{"compound": "Cd3ZnSe4", "space_group": "P3m1", "system": "+4.5% uniaxial strain along [11-20]", "method": "SCAN", "mean electron mass [electron masses]": 0.10}
{"compound": "HfCrFe2", "space_group": "No. 123", "system": "-3.6% [001] uniaxial strain", "method": "DFT-LDA", "density of states within about 0.2 eV of the Fermi level [states/eV per atom]": 1.227, "mean Fermi velocity [10⁵ m/s]": 1.873}
{"compound": "ordered BaZr0.5Ti0.5O3", "space_group": "No. 225", "system": "-2% isotropic strain within the (001) plane", "method": "DFT (PBEsol)", "density [g/cm³]": 6.447, "mean distance to the nearest neighbour [Å]": 2.138, "shortest distance from Zr to its first shell of neighbours [Å]": 2.057, "longest distance from Zr to its first shell of neighbours [Å]": 2.114, "strain normal to the (001) plane [%]": 1.302}
{"compound": "Ni2PAsS2", "space_group": "No. 4", "system": "+2% isotropic strain within the (001) plane", "method": "DFT (PBE)", "lattice constant a [Å]": 5.741, "lattice constant b [Å]": 5.745, "lattice constant c [Å]": 5.571, "density [g/cm³]": 5.195, "mean distance to the nearest neighbour [Å]": 2.262, "shortest distance from As to its first shell of neighbours [Å]": 2.315}
{"compound": "ZrSi2CGe2", "space_group": "No. 156", "method": "PET-OMat-S (machine-learned potential)", "energy of formation [eV per atom]": 0.15}
{"compound": "In3GaAl2N6", "space_group": "No. 156", "method": "PET-OMat-S (machine-learned potential)", "lowest optical phonon at the zone centre (negative if imaginary) [cm⁻¹]": 53.93}
{"compound": "In2PI", "space_group": "P3m1", "system": "at 1.5 GPa", "method": "PBE+D3(BJ)", "lattice constant a [Å]": 4.042, "lattice constant c [Å]": 23.09, "density [g/cm³]": 5.906, "mean distance to the nearest neighbour [Å]": 2.843, "shortest distance from In to its first shell of neighbours [Å]": 2.467, "longest distance from In to its first shell of neighbours [Å]": 3.163}
{"compound": "Hf2TiVO8", "space_group": "No. 6", "method": "DFT (PBEsol)", "calculated band gap [eV]": 0.15}
{"compound": "monostrontium ruthenate", "space_group": "No. 140", "expt.": "SrRuO3 (orthorhombic perovskite, Pnma): saturation moment per atom = 0.28 μB", "method": "DFT-LDA", "net moment [μB per atom]": 0.26}
{"compound": "VTaO4", "space_group": "No. 109", "system": "ε_biax = +2% in the (001) plane, all other strains zero", "method": "DFT (PBEsol)", "mean distance to the nearest neighbour [Å]": 1.994, "shortest distance from V to its first shell of neighbours [Å]": 2.007, "longest distance from V to its first shell of neighbours [Å]": 2.032}
{"compound": "WMo3S4Se4", "space_group": "P3m1", "system": "+2% biaxial strain in the (0001) plane", "method": "r2SCAN+D3(BJ)", "remark": "doubtful: the gap is so narrow that the bands may be inverted", "hole mass (harmonic mean over directions) [m_e]": 0.803}
{"compound": "CdI2-type magnesium diiodide", "system": "+2.4% isotropic strain within the (0001) plane", "expt.": "unstrained MgI2 (P-3m1): volume = 34.18 Å³/atom (150 K, diffraction)", "method": "PBE+D3", "remark": "doubtful", "volume [Å³ per atom]": 35.8}
{"compound": "AuTe2Cl", "space_group": "Cmcm", "system": "at 1 GPa", "method": "DFT (PBE)", "longest distance from Te to its first shell of neighbours [Å]": 2.808, "change in volume [%]": -3.292}
{"compound": "HfGeSi2O8", "space_group": "I-4m2", "system": "-0.8% biaxial strain in the (001) plane", "method": "PBE0@PBE", "calculated band gap [eV]": 3.70}
{"compound": "RuFe", "space_group": "Cmmm", "system": "at 12 GPa", "method": "DFT (PBE)", "volume [Å³ per atom]": 12.5}
{"compound": "chalcopyrite AGS", "system": "ε_biax = +3% in the (001) plane, all other strains zero", "method": "DFT (PBE)", "energy relative to the unstrained cell [meV/atom]": 14.87, "mean in-plane stress, positive in tension [GPa]": 3.468}
{"compound": "Ta5TiC6", "space_group": "No. 12", "system": "-1.5% isotropic strain within the (001) plane", "method": "r2SCAN meta-GGA", "volume [Å³ per atom]": 10.8}
{"compound": "Ba2SnTiO6", "space_group": "No. 225", "system": "-3% [110] uniaxial strain", "method": "DFT (PBEsol)", "remark": "doubtful", "hole mass (harmonic mean over directions) [m_e]": 1.047}
{"compound": "Hf2IrAgSn2", "space_group": "R3m", "method": "DFT-LDA", "elastic Debye temperature [K]": 278.8}
{"compound": "Re2MoS5Se", "system": "freestanding sheet", "method": "DFT (PBE)", "energy of formation [eV per atom]": -0.48}
{"compound": "AuInTe2", "space_group": "No. 166", "method": "SevenNet-l3i5 (machine-learned potential)", "remark": "without LO-TO splitting", "top optical phonon [cm⁻¹]": 100}
{"compound": "AuAl5S8", "space_group": "No. 216", "method": "DFT (PBE)", "lowest optical phonon at the zone centre (negative if imaginary) [cm⁻¹]": 66.75, "birefringence (extraordinary less ordinary index)": 0.000}
{"compound": "ordered Hf0.5Ti0.5SSe", "system": "freestanding sheet, both in-plane lattice constants changed by +0.8%", "method": "HSE03", "calculated smallest direct gap [eV]": 0.816}
{"compound": "BiIn3SeTe5", "space_group": "No. 8", "method": "PBE+D3(BJ)", "energy of formation [eV per atom]": -0.24}